compound; symmetry; case; method; remark; result; experiment
MoPBr; No. 186; 2D sheet, 3 layers; r2SCAN+D3(BJ)-ATM; -; energy of cleavage 0.82 J/m²; -
ordered Ta0.25Nb0.75C; No. 221; -; PET-OMat-S (machine-learned potential); -; atomic volume 11.4 Å^3/atom; -
ordered Ga0.5Al0.5N(11-20) surface; No. 156; 7.9 Å film; PBEsol; -; IP 5.74 eV; -
ZrTaC2; P4/mmm; (110) surface, 4.6 Å film; PBEsol; doubtful: it includes the strain energy of another functional's geometry; surface formation energy 2.03 J/m²; -
TiMoN2(10-10) surface; No. 164; 9.8 Å film; revPBE; -; density of electronic states g(E) within roughly 0.2 eV on either side of the Fermi level 0.467 states/eV per atom; -
ordered ScSbS1.5Te1.5; No. 8; 2D sheet, 2 layers; LDA; -; IP 5.23 eV; -
Ta5As4(110) surface; No. 87; 6.9 Å film; PBE; -; density of electronic states g(E) within roughly 0.2 eV on either side of the Fermi level 0.453 states/eV per atom; -
1T-CrTe2; No. 164; -; RPBE; doubtful: it includes the strain energy of another functional's geometry; formation energy per atom -0.20 eV per atom; -
LiMgPdSn-type VFeCoAl; -; -; AM05; -; "density of electronic states g(E) within roughly 0.2 eV on either side of the Fermi level 0.878 states/eV per atom; ⟨v_F⟩ 1.639 10⁵ m/s; spin polarisation near the Fermi level 66.69 %; largest atomic spin magnetic moment 0.521 μB"; -
ordered TiW0.5Mo0.5Al6; No. 139; neutral V_Al (next to 8 Al and 4 Ti), 32-atom cell, from the pure elements; PBEsol; -; formation energy 1.98 eV; -
TiAl; -; (110) thin film, about 8 Å thick ({100} on the underlying cubic axes), with Hg for the outermost Al; LDA; -; "density of electronic states g(E) within roughly 0.2 eV on either side of the Fermi level 1.211 states/eV per atom; largest atomic spin magnetic moment 0.000 μB"; -
SnIn(010) surface; No. 12; 10.1 Å film; r2SCAN; -; density of electronic states g(E) within roughly 0.2 eV on either side of the Fermi level 0.485 states/eV per atom; -
AlBN2(11-20) surface; No. 156; 8.6 Å film; LAK; -; electron affinity (EA) 2.27 eV; -
Mn2FeGe(100) surface; No. 40; 8.2 Å film; PBEsol; -; surface formation energy 2.17 J/m²; -
PbBr2; No. 186; 2D sheet, 1 layer; HSE03; -; calculated direct band gap 3.875 eV; bulk PbBr2 (Pnma): band gap 4.23 eV (from exciton spectrum)
cubic Rb2Se(110) surface; -; 5.7 Å film; PBE0@PBE; -; calculated band-gap energy 3.08 eV; -
RbFe2As2; No. 139; -; PBEsol; -; "unit cell dimension a 3.694 Å; unit cell dimension c 14.52 Å"; a = 3.872, c = 14.46 Å (tetragonal ThCr2Si2 type, single crystal, 300 K, four-circle X-ray diffraction)
wurtzite H4NF; -; C_N, 1 in 6; LDA; -; total magnetic moment per cell 1 μB; -
LiInSe2(010) surface; No. 33; 8.6 Å film; r2SCAN+rVV10; doubtful: it includes the strain energy of another functional's geometry; surface formation energy 0.50 J/m²; -
CaV2O6(010) surface; No. 12; 7.3 Å film; HSEsol; -; electron affinity (EA) 4.01 eV; -
VSiC2(11-20) surface; No. 156; 7.8 Å film; PBE; doubtful: the gap is so narrow that the bands may be crossed or inverted; calculated direct band gap 0.054 eV; -
Ta2NbC3; No. 71; -; PET-OMAD-S (machine-learned potential); -; atomic volume 11.0 Å^3/atom; -
Pb3C2Ge; P3m1; (11-20) surface, 5.9 Å film; r2SCAN; -; "mean nearest-neighbour (NN) spacing 2.179 Å; vertical distance between the film's topmost and bottommost nuclei 5.548 Å; shortest interatomic distance d_min 1.271 Å"; -
ZrSnSe4; No. 74; neutral Se_Sn, 24-atom cell; PBE; -; density of electronic states g(E) within roughly 0.4 eV on either side of the Fermi level 0.250 states/eV per atom; -